Simulation summary

La6MgIn [Fm-3m] by r2SCAN meta-GGA → mean atomic volume 33.2 Å³ per atom
Cr2VO6 [P42/mnm, No. 136] by r2SCAN+U+rVV10 → formation energy from the elements -2.24 eV/atom
Sc3SnB4 [P-6m2, No. 187] by DFT (PBE) → formation energy from the elements -0.76 eV/atom
Ba2MgF6 [Fm-3m, No. 225] by r2SCAN0 → mean atomic volume 14.6 Å³ per atom
CoRh2Pt2 [I4/mmm, No. 139] by r2SCAN meta-GGA (remark: the magnetic order is undecided) → net spin moment 0.00 Bohr magnetons per atom
Cs2AgAuCl6 [P4/mmm] by HSEsol → formation energy from the elements -1.16 eV/atom
Na3TaO4 [P2/c] by r2SCAN meta-GGA → mass density 5.42 g/cm^3, formation energy with respect to competing phases -95 meV atom⁻¹, E_coh 5.33 eV/atom
K2NiOsO6 [Fm-3m, No. 225], transition: Néel by r2SCAN+rVV10 fit to orders, mean field → Néel temperature in the mean-field approximation from a fit to the energies of magnetic configurations 165 K
Mn2Ge [F-43m] by r2SCAN meta-GGA → mass density 6.13 g/cm^3, E_coh 3.49 eV/atom, DOS at the Fermi level 0.489 per eV per atom
KTaN2 [I-42d, No. 122] by r2SCAN+rVV10 → mean atomic volume 18.1 Å³ per atom
BaSrCaP2 [P3m1, No. 156] by r2SCAN meta-GGA → ion-clamped dielectric constant (r²SCAN) 6.10
UPt2Si2 [P4/nmm, No. 129] by r2SCAN meta-GGA → site magnetic moment (max.) 2.45 μ_B, magnetic polarization J 0.00 T, absolute spin polarisation at the Fermi level 0.0 %, E(lowest non-FM order) − E(FM) -83 meV per magnetic atom [measured: ordered moment 1.93 μB (for U, the component along c, beside a modulation of 0.72 μB, at 2.3 K, by neutron diffraction, on a single crystal)]
Sr8NiN [P-3m1, No. 164] by r2SCAN meta-GGA → formation energy from the elements -0.18 eV/atom
LaAuSi [I-4m2, No. 119] by r2SCAN meta-GGA → mean atomic volume 23.5 Å³ per atom
CsB2F7 [P1, No. 1] by DD-RSH-CAM with spin-orbit coupling → theoretical smallest vertical gap relative to the band gap Eg, both from DD-RSH-CAM 0.00 eV
LaAlGe (lanthanum aluminum germanide) [I41md, No. 109] by DFT (PBE) → mean atomic volume 23.7 Å³ per atom [measured: volume 23.23 Å³/atom (diffraction)]
MnSiO3 (manganese metasilicate) [Cc, No. 9] by r2SCAN meta-GGA → formation energy from the elements -2.53 eV/atom [measured: MnSiO3 (rhodonite, P-1): formation enthalpy -1321.6 kJ/mol (298.15 K)]
orthorhombic antiperovskite Sr3SiO by r2SCAN+rVV10 → mean atomic volume 25.3 Å³ per atom [measured: volume 25.54 Å³/atom (diffraction)]
La2MnO2Se2 [Ibam, No. 72] by r2SCAN meta-GGA → mass density 5.77 g/cm^3, formation energy with respect to competing phases -23 meV atom⁻¹, E_coh 5.84 eV/atom
BaMnO3 (barium manganite) [P-6m2, No. 187] by r2SCAN meta-GGA → maximal altermagnetic spin-splitting energy 0.05 eV, energy of the lowest non-altermagnetic order relative to the lowest altermagnetic order 5.1 meV per magnetic atom
KMnBi [P4/nmm] by DFT (PBE) → site magnetic moment (max.) 4.04 μ_B, magnetic polarization J 0.00 T, E(lowest non-FM order) − E(FM) -301 meV per magnetic atom [measured: ordered moment 4.5 μB (powder, for Mn, 8.5 K, neutron diffraction)]
Li2Ni3RuO8 [C2/m, No. 12] by r2SCAN+U → net spin moment 0.29 Bohr magnetons per atom
LiScMo3O8 [P3m1, No. 156] by r2SCAN meta-GGA → formation energy from the elements -2.50 eV/atom
LaCrOS [P4/nmm, No. 129] by HSE06 hybrid DFT → theoretical Eg 1.78 eV